First-principles data

Within vdW-DF3-opt2, monoclinic W₇Te₂S₁₂ [Cm] is found to have an exfoliation energy (E_exf) of 21.8 meV/Å².
hexagonal KNaF₂ [P6₃/mmc] was studied in r²SCAN+rVV10, where its computed Eg^dir equals 6.85 eV.
Within r²SCAN, hexagonal Ti₄GaGe [P6̄m2] (remark: the magnetic order is undecided) is found to have a magnetization M of 0.14 Bohr magnetons per atom.
triclinic CaMg₇Si₈As₁₆ [P1] was studied in HSE06, where its computed energy gap equals 2.13 eV.
hexagonal Nd₃BeAlS₇ [P6₃] was studied in r²SCAN, where its bulk modulus B equals 61 GPa.
trigonal RhBi₂ [P31m] was studied in r²SCAN, where its mass per unit volume equals 11.10 g/cm^3, its decomposition energy ΔEd (compound minus competing phases) equals 64 meV/atom, its cohesive energy per atom equals 3.49 eV per atom and its DOS(EF) equals 0.44 per eV per atom. Experiment gives RhBi2 (arsenopyrite, P21/c) a density of 11.86 g/cm³ (298 K).
orthorhombic Co₂Pt₃Ga [Cmmm] was studied in r²SCAN (remark: the magnetic order is undecided), where its maximum local moment m_max equals 2.14 μB, its Js equals 0.65 T, its absolute DOS spin polarization at EF equals 51 % and its energetic preference for ferromagnetism over the lowest-lying alternative ordering equals -1 meV per magnetic atom.
orthorhombic BaNb₂O₆ (barium metaniobate) [Fddd] was studied in HSE06, where its volume equals 15.2 A^3/atom. In the lab, BaNb2O6 (P21/c) shows a volume of 13.86 Å³/atom (diffraction).
Within r²SCAN, triclinic Ta₄₈Ge₁₅Se [P1] is found to have a computed energy gap of 0.00 eV.
Within a learned potential (on structures that it relaxed and DFT didn't), 3C-silicon carbide (ion: Cu, by: interstitial, directions: 1) is found to have a ML-potential diffusion barrier for interstitial copper along the most favourable path of 1.68 eV.
orthorhombic Pd₂S₃ [Pmmn] was studied in r²SCAN+rVV10, where its heat of formation equals -0.31 eV per atom.
Within r²SCAN, Hf9V11Si10 [Pmm2] is found to have a volume of 15.6 A^3/atom.
TaO(AsO4) [P41212] was studied in r²SCAN, where its magnetization M equals 0.00 Bohr magnetons per atom.
monoclinic Sr₃TeS₂ [C2/m] was studied in r²SCAN+rVV10, where its rigidity modulus equals 30 GPa and its Young's modulus equals 75 GPa.
a (010)-oriented monoclinic Cu₃Zn₂TaO₆ surface [C2/m] was studied in r²SCAN, where its surface energy equals 0.67 J m⁻².
Within a hydrogen-like model (on r²SCAN+rVV10's band mass), a N_O center in orthorhombic Li₂NdCuOSeS [Pmmn] (remark: a hydrogen-like estimate; 4f levels left out) is found to have a dopant acceptor ionization energy EA − EV of 0.05 eV and a deepest defect transition level, from the nearer of the VBM and CBM of 0.05 eV.
cubic Th₂Ir₂O₇ [Fd3̄m] was studied in r²SCAN, where its rigidity modulus equals 80 GPa and its Young's modulus equals 215 GPa.
monoclinic Cu₅Sc₃In₂O₁₀ [C2/m] was studied in r²SCAN, where its heat of formation equals -2.07 eV per atom.
monoclinic Sc₃ThZrCN₄ [Cm] was studied in r²SCAN, where its magnetization M equals 0.00 Bohr magnetons per atom.
a (0001)-oriented rhombohedral CsSc₃Th₂Se₆ surface [R3̄m] was studied in r²SCAN, where its WF equals 1.92 eV.
Within HSE06, rhombohedral NaLi₂In₃Rh₄F₂₄ [R3̄] is found to have a computed Eg^dir of 3.54 eV.
orthorhombic In₂VO₄(AsO₄) [Pmc2₁] was studied in r²SCAN, where its mass per unit volume equals 4.95 g/cm^3, its decomposition energy ΔEd (compound minus competing phases) equals 12 meV/atom and its cohesive energy per atom equals 4.85 eV per atom.
rhombohedral Ca₇Cd₄Sb₄Te₅ [R3̄m] was studied in r²SCAN+rVV10, where its mass per unit volume equals 5.08 g/cm^3, its decomposition energy ΔEd (compound minus competing phases) equals 6 meV/atom and its cohesive energy per atom equals 3.46 eV per atom.
Cs3Sc8Th3S16 [R-3m] was studied in PBEsol, where its mass per unit volume equals 4.67 g/cm^3, its decomposition energy ΔEd (compound minus competing phases) equals 47 meV/atom and its DOS(EF) equals 0.41 per eV per atom.